{"formula": "potassium hydrogen sulfide (KHS)", "sg": "Pmm2, No. 25", "xc": "LDA", "remark": "doubtful", "hole eff. mass (directional harmonic avg.) [m_0]": 0.929}
{"formula": "La₂SbSe", "sg": "Fd3̄m, No. 227", "xc": "PBEsol", "mean atomic volume [A^3/atom]": 30.4}
{"formula": "NbMoCo8Al2", "sg": "P3m1", "xc": "PBEsol", "E_form [eV per atom]": -0.17}
{"formula": "KNaCu2S2", "sg": "Pnnm", "xc": "PET-OMat-S (machine-learned potential)", "mean atomic volume [A^3/atom]": 20.3}
{"formula": "Ge₂Ta₂W", "sg": "P4/mbm, No. 127", "xc": "PET-OMat-S (machine-learned potential)", "VRH shear modulus G [GPa]": 78.89, "modulus of elasticity (Hill average) [GPa]": 208.2, "elastic stiffness constant C11 [GPa]": 283.9, "elastic stiffness constant C12 [GPa]": 161.3, "elastic stiffness constant C13 [GPa]": 152.3, "elastic stiffness constant C33 [GPa]": 239.8}
{"formula": "Ag₂SiTe₄Zn", "sg": "I4̄, No. 82", "xc": "PBEsol", "lowest Γ-point phonon frequency excluding acoustic modes (imaginary reported as negative) [cm⁻¹]": 29.31}
{"formula": "Cu₂Mo", "sg": "I4/mmm, No. 139", "xc": "r2SCAN", "density of states N(E) averaged over approximately EF ± 0.2 eV [states/eV per atom]": 0.619, "avg. Fermi velocity vF [10⁵ m/s]": 5.414}
{"formula": "CmPt2", "sg": "Fd-3m", "case": "at 12 GPa", "xc": "WC", "total magnetic moment per atom [μB per atom]": 2.30}
{"formula": "NiS₆Ti₃", "sg": "R3̄, No. 148", "case": "under biaxial strain of +0.8% in the (0001) plane", "measured": "unstrained Ni0.3333TiS2 (alloy): band gap 0 eV (a metal, no gap)", "xc": "GFN1-xTB (tight binding)", "remark": "doubtful: it relaxed to a cell whose proportions differ from the given one's by over 8%", "computed band-gap energy [eV]": 0.04}
{"formula": "NpZn₃", "sg": "Pm3̄m, No. 221", "xc": "SevenNet-l3i5 (machine-learned potential)", "remark": "not the ground state", "bulk modulus [GPa]": 43}
{"formula": "Mg₃STe₃Zn", "sg": "R3m, No. 160", "xc": "r2SCAN", "hole eff. mass (directional harmonic avg.) [m_0]": 0.393, "median optical transition energy E_med [eV]": 5.586}
{"formula": "CdSe₂Zn", "sg": "Pna2₁, No. 33", "xc": "PBEsol", "E_form [eV per atom]": -0.61}
{"formula": "Ca₂CdSn", "sg": "Fm3̄m, No. 225", "xc": "PBE0", "computed band-gap energy [eV]": 0.00}
{"formula": "PbSnO3", "sg": "I4/mcm", "measured": "PbSnO3 (Fd-3m): band gap 2.8 eV (powder, UV-vis diffuse reflectance)", "xc": "HSE06", "computed band-gap energy [eV]": 3.01}
{"formula": "AsHSrZn", "sg": "R3̄m, No. 166", "xc": "r2SCAN", "electron band mass [m_0]": 0.40}
{"formula": "TiNbGe2Si2", "sg": "C2", "case": "-2.4% uniaxial strain along [010], other dimensions held", "xc": "PBEsol", "density of states N(E) averaged over approximately EF ± 0.2 eV [states/eV per atom]": 0.270, "energy relative to the unstrained structure [meV/atom]": 8.915, "uniaxial stress σ (positive in tension) [GPa]": -7.936}
{"formula": "Cd2Hg3Se5", "sg": "R3m", "xc": "vdW-DF", "remark": "doubtful: it includes the strain energy of another functional's geometry", "E_form [eV per atom]": -0.39}
{"formula": "InN₃SiZn", "sg": "Cc, No. 9", "case": "lattice fixed to that of ZnInGeN₃", "xc": "HSE06", "computed minimum direct energy gap [eV]": 2.889, "hole eff. mass (directional harmonic avg.) [m_0]": 0.778}
{"formula": "Fe₃Si₄", "sg": "C2/m, No. 12", "case": "ferromagnetic", "xc": "LDA", "density of states N(E) averaged over approximately EF ± 0.4 eV [states/eV per atom]": 0.853, "spin polarization ratio near the Fermi energy [%]": -9.08, "largest atomic spin magnetic moment [Bohr magnetons]": 1.095}
{"formula": "beta-Nb2C", "sg": "P-31m", "case": "at 3 GPa", "xc": "PBEsol", "mean atomic volume [A^3/atom]": 13.6}
{"formula": "C₅H₄P₂O₃Se₂", "sg": "P1̄, No. 2", "xc": "GW (G0W0@r²SCAN)", "computed band-gap energy [eV]": 3.73}
{"formula": "HgSe₂Sn", "sg": "P3m1, No. 156", "xc": "HSE06", "remark": "doubtful: it includes the strain energy of another functional's geometry", "E_form [eV per atom]": -0.21}
{"formula": "Se₄Ti₃", "sg": "C2/m, No. 12", "case": "at p = 6 GPa", "measured": "Se4Ti3 (C2/m) at ambient pressure: band gap 0 eV (metallic, no gap)", "xc": "HSE06", "computed band-gap energy [eV]": 0.00}
{"formula": "CuAl2", "sg": "I4/mmm", "xc": "PET-OMat-S (machine-learned potential)", "elastic stiffness constant C11 [GPa]": 143.1, "elastic stiffness constant C12 [GPa]": 97.69, "elastic stiffness constant C13 [GPa]": 60.56, "elastic stiffness constant C33 [GPa]": 171.4, "elastic stiffness constant C44 [GPa]": -5.98}
{"formula": "B₂NiO₆Si", "sg": "R3̄, No. 148", "xc": "TPSS", "total magnetic moment per atom [μB per atom]": 0.20}
{"formula": "GePt₅", "sg": "C2/m, No. 12", "xc": "PBEsol", "density of states N(E) averaged over approximately EF ± 0.2 eV [states/eV per atom]": 0.668}
{"formula": "MgPd₂Zr", "sg": "I4̄m2, No. 119", "xc": "PBEsol", "E_form [eV per atom]": -0.64}
{"formula": "CoO₆Pb₂Te", "sg": "R3̄, No. 148", "case": "uniaxially strained by +1.2% along [0001]", "measured": "unstrained CoO6Pb2Te (Fm-3m): volume 12.82 Å³/atom (diffraction)", "xc": "r2SCAN", "mean atomic volume [A^3/atom]": 12.9}
{"formula": "FeGeMn", "sg": "Pmmn, No. 59", "case": "under biaxial strain of +1.6% in the (001) plane", "xc": "SCAN+rVV10", "total magnetic moment per atom [μB per atom]": 1.76}
{"formula": "CaCu₄MgO₆", "sg": "Pmm2, No. 25", "xc": "PBEsol", "mean atomic volume [A^3/atom]": 10.9}
{"formula": "Ca2Cu2PAs", "sg": "P-6m2", "xc": "rSCAN", "E_form [eV per atom]": -0.95}
{"formula": "CuS₂Sc₄Se", "sg": "P2/m, No. 10", "case": "lattice fixed to that of Y₄CuSeS₂", "xc": "r2SCAN", "density of states N(E) averaged over approximately EF ± 0.2 eV [states/eV per atom]": 0.680}